First-principles data

[PBEsol+D3(BJ)] ordered NaIn0.5Al0.5 [F-43m]: mean atomic volume = 21 Å3/atom
[MACE-MPA-0 (machine-learned potential)] CoRu3Si8 [Pmmm] (remark: doubtful: it relaxed to a cell whose proportions differ from the given one's by over 8%): mean atomic volume = 14 Å3/atom
[GFN1-xTB (tight binding)] ordered Ga0.5Al0.5As [P3m1]: mean atomic volume = 23 Å3/atom
[PBE] MnO [I-4m2]: mean atomic volume = 13 Å3/atom; vs lab value: MnO (Fm-3m): volume 10.97 Å³/atom (diffraction)
[r2SCAN] titanium orthosilicate [P2]: mean atomic volume = 16 Å3/atom
[PBE] NdV8Pd4 [I4/mmm]: mean atomic volume = 16 Å3/atom
[PET-MAD-S 1.6 (machine-learned potential)] Au2P3 [C2/m]: mean atomic volume = 19 Å3/atom; vs lab value: volume 18.77 Å³/atom (diffraction)
[LDA] Bi2Co2NbSc [R3m]: mean atomic volume = 18 Å3/atom
[GFN1-xTB (tight binding)] ordered NbS1.5Se0.5 [P-3m1], P-3m1-ordered, unlike-pair fraction 20%: mean atomic volume = 16 Å3/atom
[PBEsol] Co [Fm-3m]: mean atomic volume = 10 Å3/atom; vs lab value: volume 11.13 Å³/atom (diffraction)
[PET-OMAD-S (machine-learned potential)] beta-nickel monoaluminide: mean atomic volume = 12 Å3/atom; vs lab value: volume 11.96 Å³/atom (diffraction)
[PBEsol+U] AlF5Ni [C2/m], biaxially strained by +0.8% in the (001) plane: mean atomic volume = 12 Å3/atom
[PBE] CrN3TiZr [Imm2], biaxially strained by +1% in the (001) plane: mean atomic volume = 10 Å3/atom
[CHGNet 0.3.0 (machine-learned potential)] cubic lanthanum aluminium oxide [Pm-3m], biaxially strained by +0.8% in the (001) plane: mean atomic volume = 11 Å3/atom; vs lab value: unstrained LaAlO3 (Pm-3m): volume 11.11 Å³/atom (diffraction)
[CHGNet 0.3.0 (machine-learned potential)] manganese(II) niobate [P4_2/mnm], uniaxial strain ε = +1.6% along [110]: mean atomic volume = 12 Å3/atom; vs lab value: unstrained MnNb2O6 (Pbcn): volume 11.73 Å³/atom (diffraction)
[rigid-ion Morse (force field)] SnGe3O8 [Cmmm]: mean atomic volume = 10 Å3/atom
[PBE] ordered Sc0.75Al0.25N [Cmmm], uniaxial strain ε = +1% along [001]: mean atomic volume = 11 Å3/atom
[PBEsol] Ge2Si3Sn [Imm2], uniaxial strain ε = -2.4% along [100]: mean atomic volume = 23 Å3/atom
[MACE-MPA-0 (machine-learned potential)] C2Mo3N2Nb [P3m1]: mean atomic volume = 10 Å3/atom
[PBE+U] Cr3AsF12 [Im-3m]: mean atomic volume = 15 Å3/atom
[PBE] Bi2NiRu [P-3m1]: mean atomic volume = 21 Å3/atom
[PET-OMat-S (machine-learned potential)] Re3SnC [Pm-3m]: mean atomic volume = 14 Å3/atom
[SevenNet-l3i5 (machine-learned potential)] copper(I) gallium oxide [R3m]: mean atomic volume = 12 Å3/atom; vs lab value: CuGaO2 (R-3m): volume 11.32 Å³/atom (diffraction)
[MACE-MPA-0 (machine-learned potential)] CdZn4Te5 [I-4m2], +1.5% biaxial strain in the (001) plane: mean atomic volume = 31 Å3/atom
[r2SCAN] alpha-V2O5 [Pmmn], -2.4% biaxial strain in the (001) plane: mean atomic volume = 13 Å3/atom; vs lab value: unstrained V2O5 (Pmmn): volume 12.80 Å³/atom (292 K, diffraction)
[GFN1-xTB (tight binding)] Mo3SnS4Se4 [Pmm2], -2.25% biaxial strain in the (010) plane (remark: doubtful: it relaxed to a cell whose proportions differ from the given one's by over 8%): mean atomic volume = 18 Å3/atom
[PBE+D3+SOC] Bi3STe2 [P-3m1], biaxially strained by -2.4% in the (0001) plane: mean atomic volume = 32 Å3/atom
[r2SCAN] Y4Sb2Te3 [P-43m], at 4 GPa: mean atomic volume = 36 Å3/atom
[SevenNet-0 (machine-learned potential)] NaNbO2 [P3m1]: mean atomic volume = 13 Å3/atom; vs lab value: NaNbO2 (P63/mmc): volume 11.01 Å³/atom (diffraction)
[PBE+D3(BJ)] VSn2NbS8 [P2/m]: mean atomic volume = 20 Å3/atom
[PBE] MoN2Nb [P-3m1]: mean atomic volume = 10 Å3/atom
[PBEsol] Al2CuNi [P4/mmm]: mean atomic volume = 12 Å3/atom